Calculated properties

Compound, Symmetry, Case, measured, Method, Result
CuHg2GaTe4, I-42m, -, -, HSE06+D3, calculated direct band gap 0.77 eV; calculated electronic band gap E_g with SOC included 0.48 eV; calculated density 7.30 g/cm^3; formation energy ΔE_cp relative to the most competing phases 13 meV atom⁻¹
MgCdTeSe, R3m, -, -, HSEsol, calculated direct band gap 1.78 eV; calculated electronic band gap E_g with SOC included 1.48 eV; calculated density 4.75 g/cm^3; formation energy ΔE_cp relative to the most competing phases 71 meV atom⁻¹
CaGa2I6, R3, -, -, r2SCAN+rVV10, calculated direct band gap 2.91 eV
Ba3CoO5, Pnma, -, -, HSE, calculated direct band gap 2.09 eV
KCuTe, P63/mmc, -, -, HSE, calculated direct band gap 1.61 eV; calculated density 4.35 g/cm^3; formation energy ΔE_cp relative to the most competing phases -44 meV atom⁻¹
ordered ZnSe0.75S0.25, P-43m, -, -, HSE, calculated direct band gap 2.64 eV
K2Ag4S3, C2/m, -, -, HSE, calculated direct band gap 0.87 eV
AgNO3, R3m, -, AgNO3 (Pbca): density = 4.4 g/cm³ (298 K), HSE, calculated direct band gap 4.25 eV; calculated density 4.25 g/cm^3; formation energy ΔE_cp relative to the most competing phases 27 meV atom⁻¹
CaAl4S7, Pmn21, -, -, HSE, calculated direct band gap 4.53 eV
Mg2CdTe3, Cc, -, -, HSE, calculated direct band gap 2.70 eV
CuIn5S8, P-42m, -, "CuIn5S8 (alloy, Fd-3m): smallest direct gap = 1.62 eV (300 K, photoresponse edge of a surface barrier), band gap = 1.28 eV (300 K, photoresponse edge of a surface barrier)", HSE, calculated direct band gap 1.54 eV; calculated electronic band gap E_g with SOC included 1.52 eV
PbHfS3, Pnma, -, -, HSE, calculated direct band gap 2.03 eV
CaSc2O4, Cmcm, no spin, -, r²SCAN, calculated direct band gap 3.50 eV
MnVO4, Imma, -, -, HSE, calculated direct band gap 2.67 eV
CdIn2SiAs4, I-42m, -, -, HSE, calculated direct band gap 0.98 eV
CaSe2O5, Pbca, -, -, HSE, calculated direct band gap 5.11 eV; calculated density 3.70 g/cm^3; formation energy ΔE_cp relative to the most competing phases -9 meV atom⁻¹
MgIn2O4, Imma, -, -, HSE, calculated direct band gap 2.97 eV
cubic double perovskite Ba2ScTaO6, -, -, "band gap = 4.66 eV (powder, diffuse reflectance)", HSE, calculated direct band gap 4.70 eV; calculated electronic band gap E_g with SOC included 4.63 eV; calculated density 7.13 g/cm^3; formation energy ΔE_cp relative to the most competing phases -88 meV atom⁻¹
ordered Mg0.2Cd0.8Te, P3m1, -, -, r2SCAN+rVV10, calculated direct band gap 1.39 eV
InSeS, P21/c, -, -, rev-vdW-DF2, calculated direct band gap 0.90 eV
Sr3Ga3SbSi2O14, P321, -, -, HSE, calculated direct band gap 5.62 eV; calculated electronic band gap E_g with SOC included 5.51 eV
Ag2HgGeSe2S2, P1, -, -, r2SCAN+rVV10, calculated direct band gap 0.85 eV
LaMn3Cr4O12, Im-3, -, -, r2SCAN+U, calculated direct band gap 1.87 eV
Ca2SbH, P4/nmm, -, -, HSE, calculated direct band gap 1.84 eV
Zn3Te2Se, Cc, -, -, HSE, calculated direct band gap 2.23 eV
Sr2AlSbO6, Fm-3m, -, -, HSE, calculated direct band gap 4.10 eV; calculated electronic band gap E_g with SOC included 4.10 eV
hexagonal GeSb4Te7, -, -, "GeSb4Te7 (amorphous): optical gap = 0.5 eV (film, optical transmission)", HSE, calculated direct band gap 0.38 eV; calculated electronic band gap E_g with SOC included 0.06 eV
ordered Mg0.2Hg0.8Se, I-4, -, -, HSE, calculated direct band gap 0.58 eV
pyroxene CaZnGe2O6, -, -, -, HSE, calculated direct band gap 4.70 eV; calculated electronic band gap E_g with SOC included 4.55 eV; calculated density 4.76 g/cm^3; formation energy ΔE_cp relative to the most competing phases 18 meV atom⁻¹
thiogallate-type CdAl2S4, -, -, "band gap = 3.94 eV (single crystal, 85 K, transmittance and reflectance)", HSE, calculated direct band gap 4.00 eV
spinel CdIn2O4, Fd-3m, -, -, HSE, calculated direct band gap 2.65 eV; calculated electronic band gap E_g with SOC included 2.57 eV
CaYAlO4, I4mm, -, -, r²SCAN, calculated direct band gap 4.66 eV